{"formula": "AuCuSc4Hf2", "sg": "Pmmm", "case": "strained +3% in shear between [010] and [001]", "xc": "BEEF-vdW", "computed band gap [eV]": 0.0}
{"formula": "C3H3BrO2", "sg": "Cmc21", "case": "at 3 GPa", "xc": "HSE06+D3", "computed band gap [eV]": 3.9}
{"formula": "CdSr3O4", "sg": "Pm-3m", "xc": "r2SCAN+SOC", "computed band gap [eV]": 1.1}
{"formula": "ZnAgCu3", "sg": "C2/c", "xc": "HSE06", "computed band gap [eV]": 0.0}
{"formula": "Ga4InN5", "sg": "Cm", "case": "external pressure of 1.5 GPa", "lab value": "Ga4InN5 (alloy, P63mc): band gap 2.58 eV (film, 51 nm, band-edge photoluminescence peak)", "xc": "HSE06", "computed band gap [eV]": 2.3}
{"formula": "HgPbBaO2I2", "sg": "Cm", "xc": "HSE06", "computed band gap [eV]": 3.4}
{"formula": "Zn5Sc", "sg": "P6/mmm", "xc": "LDA", "computed band gap [eV]": 0.0}
{"formula": "Ge7Si", "sg": "P-4m2", "case": "ε_biax = -2.4% in the (001) plane", "xc": "LDA", "remark": "doubtful: the gap is so narrow that the bands may be crossed or inverted", "computed band gap [eV]": 0.0}